Computed values

r²SCAN predicts that Ba3ZrSn2O9 (P-3m1, trigonal) (remark: doubtful: two programs disagree under PBEsol) has an isotropic average of the lattice thermal conductivity tensor at 300 K of 7.721 W m-1 K-1, a phonon thermal conductivity perpendicular to the c-axis at 300 K of 7.726 W m-1 K-1, a κL along the c axis at 300 K of 7.712 W m-1 K-1 and a κl,avg (300 K, no isotope scattering) of 7.794 W m-1 K-1.

As measured, Y2Si2O7 (C2/m) has a thermal conductivity of 6.3 W/(m K) (polycrystal, 295 K, steady-state thermoreflectance). PET-MAD-S 1.6 (machine-learned potential) predicts that beta-Y2Si2O7 (C2/m, monoclinic) has an isotropic average of the lattice thermal conductivity tensor at 300 K of 9.545 W m-1 K-1 and a κl,avg (300 K, no isotope scattering) of 9.557 W m-1 K-1.

r²SCAN gives Cd3MgS2Te2 (R3m) (remark: doubtful) an isotropic average of the lattice thermal conductivity tensor at 300 K of 3.820 W m-1 K-1 and a κl,avg (300 K, no isotope scattering) of 3.887 W m-1 K-1.

PET-OMAD-S+D3(BJ) (machine-learned potential) predicts that ordered MgS0.5Te0.5 (I-42d, tetragonal) (at 3 GPa) has an isotropic average of the lattice thermal conductivity tensor at 300 K of 2.559 W m-1 K-1, a phonon thermal conductivity perpendicular to the c-axis at 300 K of 2.654 W m-1 K-1, a κL along the c axis at 300 K of 2.371 W m-1 K-1 and a κl,avg (300 K, no isotope scattering) of 2.593 W m-1 K-1.

PET-MAD-S 1.6 (machine-learned potential) predicts that MgV2O6 (C2/m, monoclinic) (at 8 GPa) has an isotropic average of the lattice thermal conductivity tensor at 300 K of 7.168 W m-1 K-1 and a κl,avg (300 K, no isotope scattering) of 7.189 W m-1 K-1.

r²SCAN predicts that RbBiO2 (C2/c, monoclinic) (remark: doubtful) has an isotropic average of the lattice thermal conductivity tensor at 300 K of 1.913 W m-1 K-1 and a κl,avg (300 K, no isotope scattering) of 1.916 W m-1 K-1.

r²SCAN predicts that wurtzite MgTe (P63mc, hexagonal) has an isotropic average of the lattice thermal conductivity tensor at 300 K of 16.09 W m-1 K-1, a phonon thermal conductivity perpendicular to the c-axis at 300 K of 15.06 W m-1 K-1, a κL along the c axis at 300 K of 18.16 W m-1 K-1 and a κl,avg (300 K, no isotope scattering) of 17.00 W m-1 K-1.

PET-OMat-S (machine-learned potential) predicts that La2O2Te (I4/mmm, tetragonal) (ε_[110] = +1.5%, uniaxial) has an isotropic average of the lattice thermal conductivity tensor at 300 K of 5.989 W m-1 K-1, a phonon thermal conductivity perpendicular to the c-axis at 300 K of 7.644 W m-1 K-1, a κL along the c axis at 300 K of 2.677 W m-1 K-1 and a κl,avg (300 K, no isotope scattering) of 6.143 W m-1 K-1.